In$_{3}$Mo$_{8}$O$_{8}$ (P6$_{3}$/m) / r²SCAN / cell volume per atom: 14.1 Å3/atom
praseodymium cobalt oxide (Pnma) / r²SCAN+U / cell volume per atom: 11.4 Å3/atom; vs observed: volume = 10.89 Å³/atom (diffraction)